Simulation summary

We ran r²SCAN-L on PbGe2Si2 [Imm2] and found that its average volume per atom is 24.9 Å3/atom. When Ni2CuAl [Pmmm, no. 47] is calculated with PBEsol, the average volume per atom is 11.2 Å3/atom. We ran OFR2 on TiV3 [Fm-3m, no. 225] and found that its average volume per atom is 13.9 Å3/atom. When Hf4AlN2Te [P-6m2] is calculated with MACE-MPA-0 (machine-learned potential), the average volume per atom is 16.3 Å3/atom. We ran rev-vdW-DF2 on LaScSbTe [R3m, no. 160] and found that its average volume per atom is 29.9 Å3/atom. We ran PET-MAD-S 1.6 (machine-learned potential) on CdZn3W4O16 [P2] (+2% biaxial strain in the (100) plane) and found that its average volume per atom is 11.6 Å3/atom. We ran WC on Cu2GaZn3 [P-4m2, no. 115] and found that its average volume per atom is 15.3 Å3/atom. When La3SnO [Pm-3m, no. 221] is calculated with AM05, the average volume per atom is 24.9 Å3/atom. We ran PET-OMAD-S (machine-learned potential) on B-Ta2O5 (pressurized to 3 GPa) and found that its average volume per atom is 11.7 Å3/atom. In experiments on Ta2O5 (Pmmm) at ambient pressure, the volume is 12.73 Å³/atom (diffraction). When SrGaAs [P3m1] is calculated with PBEsol, the average volume per atom is 25.2 Å3/atom. We ran r²SCAN+rVV10 on Cr3IrN [Pm-3m, no. 221] (remark: doubtful: the cells may be in different spin or electronic states, so their differences needn't come from the stated change) and found that its average volume per atom is 10.8 Å3/atom. We ran r2SCAN on Y2VCu3 [R-3m, no. 166] and found that its average volume per atom is 17.9 Å3/atom. We ran r2SCAN on TeS3 [R-3c, no. 167] and found that its average volume per atom is 21.6 Å3/atom. When HfZrB2 [Amm2, no. 38] is calculated with BEEF-vdW, the average volume per atom is 13.2 Å3/atom. We ran HSE06 on Sc2GeSe [R-3m, no. 166] and found that its average volume per atom is 20.9 Å3/atom. We ran PBEsol on CaCuTeF [P4/nmm] (+0.75% biaxial strain in the (001) plane) and found that its average volume per atom is 18.4 Å3/atom. When thortveitite-type Co2As2O7 (pressurized to 5 GPa) is calculated with r2SCAN, the average volume per atom is 11.4 Å3/atom. As measured, Co2As2O7 (P-1) at ambient pressure has a volume of 11.81 Å³/atom (295 K, diffraction). We ran MS2 on SnGeSi6 [Pmm2, no. 25] (pressurized to 3 GPa) and found that its average volume per atom is 21.3 Å3/atom. When CaRh3GaGe [P-6m2, no. 187] is calculated with rev-vdW-DF2, the average volume per atom is 17.2 Å3/atom. We ran PBEsol on SrCaPt3Zn [R3m] (-0.75% uniaxial strain along [1-100]) and found that its average volume per atom is 18.6 Å3/atom. When ScInS2 [R3m, no. 160] is calculated with rev-vdW-DF2, the average volume per atom is 22.4 Å3/atom. We ran PBEsol on Ta2WNbP4 [P-6m2, no. 187] and found that its average volume per atom is 15.2 Å3/atom. When LaIr2B2C [I4/mmm, no. 139] is calculated with LDA, the average volume per atom is 12.7 Å3/atom. When SrHg [Pm-3m, no. 221] is calculated with r2SCAN, the average volume per atom is 31.3 Å3/atom. In experiments on SrHg (Pm-3m), the volume is 30.16 Å³/atom (diffraction).